Calculated properties

[PBE] AlAsInSb (space group Pmm2), on the lattice of InGaAsSb: Hill shear modulus = 26.90 GPa, Young's modulus (Voigt–Reuss–Hill average) = 67.70 GPa
[PBE+D3(BJ)] In2TeSe (space group R3m): Hill shear modulus = 13.32 GPa, Young's modulus (Voigt–Reuss–Hill average) = 33.96 GPa, stiffness matrix element C11 = 54.79 GPa, stiffness matrix element C12 = 16.45 GPa, stiffness matrix element C13 = 14.57 GPa, stiffness matrix element C33 = 32.80 GPa
[PBEsol+D3] zinc(II) oxide (ZnO) (space group F-43m): Hill shear modulus = 34.06 GPa, Young's modulus (Voigt–Reuss–Hill average) = 94.75 GPa, stiffness matrix element C11 = 164.3 GPa, stiffness matrix element C12 = 135.0 GPa, stiffness matrix element C44 = 59.26 GPa; vs experiment: ZnO (P63mc): shear modulus = 45.6 GPa (polycrystal, 298 K, density 5700 kg/m3, read from graph), Young's modulus = 125 GPa (polycrystal, 298 K)
[PBEsol] cubic perovskite calcium titanium oxide: Hill shear modulus = 111.1 GPa, Young's modulus (Voigt–Reuss–Hill average) = 278.8 GPa, stiffness matrix element C11 = 367.1 GPa, stiffness matrix element C12 = 100.8 GPa, stiffness matrix element C44 = 98.39 GPa; vs experiment: CaTiO3 (Pnma): shear modulus = 106 GPa (ultrasonic interferometry)
[MACE-MPA-0 (machine-learned potential)] Ru2PtIrSi4 (space group Pm): Hill shear modulus = 92.48 GPa, Young's modulus (Voigt–Reuss–Hill average) = 239.1 GPa
[PBE+D3(BJ)] CsHgSb (cesium mercury antimonide) (space group P63/mmc) (remark: doubtful): Hill shear modulus = 16.13 GPa, Young's modulus (Voigt–Reuss–Hill average) = 39.78 GPa, stiffness matrix element C11 = 68.69 GPa, stiffness matrix element C12 = 28.63 GPa, stiffness matrix element C13 = 9.99 GPa, stiffness matrix element C33 = 25.08 GPa
[LDA] CdPbSeTe (space group R3m): Hill shear modulus = 25.00 GPa, Young's modulus (Voigt–Reuss–Hill average) = 65.85 GPa, stiffness matrix element C11 = 93.79 GPa, stiffness matrix element C12 = 42.10 GPa, stiffness matrix element C13 = 46.91 GPa, stiffness matrix element C33 = 80.79 GPa
[PBEsol] antifluorite magnesium germanide: Hill shear modulus = 43.36 GPa, Young's modulus (Voigt–Reuss–Hill average) = 102.2 GPa, stiffness matrix element C11 = 112.3 GPa, stiffness matrix element C12 = 23.24 GPa, stiffness matrix element C44 = 42.58 GPa, Poisson's ratio νH in the Hill approximation = 0.178; vs experiment: shear modulus = 46.9 GPa (single crystal, isotropic average of measured single-crystal elastic constants), C11 = 117.9 GPa, C12 = 23 GPa (sound velocities), C44 = 47 GPa (single crystal, 298 K, adiabatic)
[PET-MAD-S 1.6+D3(BJ) (machine-learned potential)] ClPSi (space group Ima2) (remark: doubtful: it relaxed to a cell whose proportions differ from the given one's by over 8%): Hill shear modulus = 7.92 GPa, Young's modulus (Voigt–Reuss–Hill average) = 20.27 GPa, Poisson's ratio νH in the Hill approximation = 0.280
[PET-OMat-S (machine-learned potential)] ScY2Al2N5 (space group C2/m): Hill shear modulus = 88.70 GPa, Young's modulus (Voigt–Reuss–Hill average) = 223.1 GPa, Poisson's ratio νH in the Hill approximation = 0.258, isotropic aggregate VP = 7.553 km/s, transverse sound velocity vt of the polycrystalline aggregate = 4.315 km/s, Debye temperature from elastic constants = 622.0 K
[SevenNet-l3i5 (machine-learned potential)] SnSi3 (tin silicide) (space group P-4m2), on the lattice of GeSi3: Hill shear modulus = 26.63 GPa, Young's modulus (Voigt–Reuss–Hill average) = 73.50 GPa, stiffness matrix element C11 = 151.2 GPa, stiffness matrix element C12 = 79.84 GPa, stiffness matrix element C13 = 84.89 GPa, stiffness matrix element C33 = 121.3 GPa
[MACE-MPA-0 (machine-learned potential)] lead(II) sulfide (PbS) (space group P63/mmc): Hill shear modulus = 21.56 GPa, Young's modulus (Voigt–Reuss–Hill average) = 56.22 GPa, ΔE relative to the B1 phase = 55.50 meV per atom, Poisson's ratio νH in the Hill approximation = 0.303, isotropic aggregate VP = 3.257 km/s, transverse sound velocity vt of the polycrystalline aggregate = 1.730 km/s; vs experiment: PbS (Fm-3m): Young's modulus = 70.2 GPa (300 K, ultrasonic pulse-echo), longitudinal speed of sound = 3450 m/s (300 K, ultrasonic pulse-echo); PbS (NaCl type, Fm-3m): transverse speed of sound = 1910 m/s; PbS (cubic, Fm-3m): shear modulus = 33 GPa (polycrystal, 293 K); PbS (galena, Fm-3m): Poisson's ratio = 0.28 (isotropic mean value for mineral)